Simulation summary

CGeSi in C2/m was studied in DFT (r2SCAN), where its average DOS within approximately ±0.2 eV of the Fermi level equals 0.051 states/eV per atom.
Zr5VC6 in P-3m1 was studied in rVV10 (remark: doubtful: it includes the strain energy of another functional's geometry), where its heat of formation equals -0.76 eV per atom.
ordered In0.4Al0.6N in R3m was studied in PET-OMat-S (machine-learned potential), where its atomic volume equals 12.7 Å^3/atom.
Within DD-RSH-CAM, CsLiSnBr4Cl2 in C2 (-1% biaxial strain in the (001) plane) is found to have a calculated E_gap of 5.33 eV.
Within DFT (r2SCAN), Tl3ClBr2 in P-3m1 is found to have an atomic volume of 35.9 Å^3/atom.
Pd3In in Pm-3m (+2% uniaxial strain along [001]) was studied in hybrid DFT (HSE06), where its average DOS within approximately ±0.2 eV of the Fermi level equals 0.453 states/eV per atom, its mean Fermi speed equals 5.687 10⁵ m/s, its strain energy equals 0.793 meV/atom and its σ_uniaxial (tensile > 0) equals 0.754 GPa.
Within DFT (r2SCAN), Sb2O2Se in I4/mmm (remark: doubtful: the gap is so narrow that the bands may be inverted) is found to have an average electron effective mass of 0.20 m_0.
Within DFT (LDA), CaGa2O4 (monocalcium gallate) in Cmcm is found to have an atomic volume of 10.2 Å^3/atom. In the lab, CaGa2O4 (P21/c) shows a volume of 13.29 Å³/atom (diffraction).